Computed values

When monoclinic MgAl3GeN5 [P2_1] is calculated with r2SCAN meta-GGA, the ion-clamped dielectric constant (r²SCAN) is 4.37.
Experiment gives Be2SiO4 (R-3) a band gap of 8.5 eV (single crystal, 300 K, estimate from VUV reflection and luminescence excitation spectra). Experiment gives Be2SiO4 (phenacite, R-3) a density of 2.98 g/cm³. When tetragonal Be2SiO4 [I-42d] is calculated with HSEsol, the computed direct gap Eg^dir is 8.18 eV, the crystal density is 3.28 g/cc and the energy above the convex hull of competing phases is 74 meV per atom.
When cubic Ni3Ga4 [Ia-3d] is calculated with r2SCAN meta-GGA, the compression modulus is 155 GPa.
We ran r2SCAN meta-GGA on Y3N2Cl [P63/mmc] and found that its net magnetization is 0.00 μ_B/atom.